DFT results

crystal & space group & system & functional & remark & result & measured \\
\hline
ordered Cd$_{0.4}$Zn$_{0.6}$S$_{0.2}$Se$_{0.8}$ & #160 & - & WC & - & calculated smallest direct gap 0.645 eV & - \\
YRhTe & F-43m & -1.6% biaxial strain in the (111) plane & r2SCAN & - & calculated smallest direct gap 0.605 eV & - \\
lutetium lead iodide (Lu$_2$PbI$_2$) & #166 & - & HSE06+D3(BJ) & - & calculated smallest direct gap 1.055 eV & - \\
Rb$_2$SeBr$_4$ & #139 & -1% (110) biaxial strain & HSE06 & - & calculated smallest direct gap 2.959 eV & - \\
tetragonal LiAlSe2 & P-4m2 & - & rVV10 & - & calculated smallest direct gap 1.565 eV & LiAlSe2 (Pna21): band gap 3.6 eV (powder, optical band gap) \\
wurtzite-stannite Cu$_2$CdSiS$_4$ & - & - & evGW@r²SCAN & doubtful: the differences between the cells may be largely numerical noise or rounding & calculated smallest direct gap 2.114 eV & optical gap 2.52 eV (at an unstated temperature, by diffuse reflectance spectroscopy) \\
CuHg2ScSe4 & I-4 & on the lattice of CuHg2AlSe4 & evGW@r²SCAN & - & calculated smallest direct gap 1.417 eV & - \\
Ag$_2$ZnGeSe$_4$ & #121 & - & HSE12s & - & calculated smallest direct gap 0.981 eV & - \\
GeClI & Pnma & - & GLLB-SC & - & calculated smallest direct gap 3.897 eV & - \\
ordered ZrSn$_{0.5}$Ge$_{0.5}$O$_4$ & #65 & - & evGW0@r²SCAN & - & calculated smallest direct gap 3.719 eV & - \\
Be2Ge2P3Sb & C2 & on the lattice of Be2Ge2P3As & DD-r²SCANH & - & calculated smallest direct gap 1.322 eV & - \\
scandium indium aluminum nitride (Sc$_3$In$_2$Al$_2$N$_7$) & #166 & - & PBE0 & - & calculated smallest direct gap 3.035 eV; polycrystalline shear modulus in the Voigt-Reuss-Hill approximation 145.8 GPa; Young's modulus (Voigt–Reuss–Hill average) 359.2 GPa; elastic stiffness coefficient c$_{11}$ 433.4 GPa; elastic stiffness coefficient c$_{12}$ 136.3 GPa; elastic stiffness coefficient c$_{13}$ 96.73 GPa & - \\
MgZn3S2Se2 & R-3m & on the lattice of MgCd3S2Se2 & HSE06 & - & calculated smallest direct gap 0.765 eV & - \\
Ga$_3$Al$_2$BN$_6$ & #156 & - & HISS & - & calculated smallest direct gap 4.930 eV; orientationally averaged effective hole mass (harmonic average) 0.689 m0 & - \\
ordered Mg$_{1.5}$Zn$_{0.5}$GeO$_3$ & #6 & fixed Mg$_3$Sn$_2$ZnO$_6$ cell & HSE06 & - & calculated smallest direct gap 3.505 eV & - \\
BaCaMgTe3 & Cmcm & +1.5% biaxial strain in the (100) plane & vdW-DF3-opt2 & - & calculated smallest direct gap 1.608 eV & - \\
rubidium sodium technetium oxide (Rb$_2$NaTcO$_4$) & #82 & - & r²SCAN+D3(BJ) & - & calculated smallest direct gap 0.997 eV & - \\
Y$_2$CN$_2$O$_2$ & #164 & shear strain of +6.75% between the [11$\bar{2}$0] and [1$\bar{1}$00] directions & HSE06 & - & calculated smallest direct gap 5.158 eV & - \\
tin bismuth sulfide (SnBi$_4$S$_7$) & #164 & +2.4% uniaxial deformation along [11$\bar{2}$0] & vdW-DF2 & - & calculated smallest direct gap 0.621 eV & - \\
Ba2MgS3 & P-3m1 & - & M06-2X & - & calculated smallest direct gap 5.540 eV & - \\
CsH$_2$I & #59 & +1.6% (001) biaxial strain & WC & - & calculated smallest direct gap 4.406 eV & - \\
lanthanum scandium nitride (LaSc$_5$N$_6$) & #164 & - & HSE12s+SOC & - & calculated smallest direct gap 1.344 eV & - \\
scandium telluride (Sc$_2$Te$_3$) & #148 & - & HSE06 & - & calculated smallest direct gap 1.126 eV & - \\
F1 Lu1 O3 Se1 & P21/m, #11 & on the lattice of InSeO3F & HISS & - & calculated smallest direct gap 6.005 eV & - \\
ferroelectric LiTaO$_3$ & - & +0.8% (10$\bar{1}$0) biaxial strain & r²SCAN+D3(BJ) & - & calculated smallest direct gap 4.312 eV & unstrained LiTaO3 (R3c): smallest direct gap 4.9 eV (298 K) \\
Sr$_2$AsI & #166 & +1.5% uniaxial deformation along [1$\bar{1}$00] & GW (G0W0@r²SCAN) & - & calculated smallest direct gap 2.799 eV & - \\
magnesium cadmium mercury telluride (MgCdHgTe$_3$) & #44 & - & r²SCAN0 & - & calculated smallest direct gap 2.183 eV & - \\
rubidium scandium chloride (RbSc$_2$Cl$_7$) & #65 & +1.5% (001) biaxial strain & HSE06 & - & calculated smallest direct gap 3.878 eV & - \\
ordered In$_{0.25}$Al$_{0.75}$N & #160 & under biaxial strain of +3.6% in the (0001) plane, other dimensions fixed & HSE06 & - & calculated smallest direct gap 2.418 eV & - \\
ScInN2 & Pmma & - & HSE06 & - & calculated smallest direct gap 2.146 eV & - \\
rhodium gallium sulfide (RhGaS) & #31 & - & HSE06 & - & calculated smallest direct gap 1.090 eV; orientationally averaged effective hole mass (harmonic average) 0.434 m0; polycrystalline shear modulus in the Voigt-Reuss-Hill approximation 71.41 GPa; Young's modulus (Voigt–Reuss–Hill average) 179.8 GPa; Voigt-Reuss-Hill Poisson ratio ν$_{VRH}$ 0.259; longitudinal wave velocity of the polycrystalline aggregate 5.580 km/s & - \\
rubidium zinc phosphide (RbZnP) & #194 & - & DD-RSH-CAM & - & calculated smallest direct gap 1.642 eV & - \\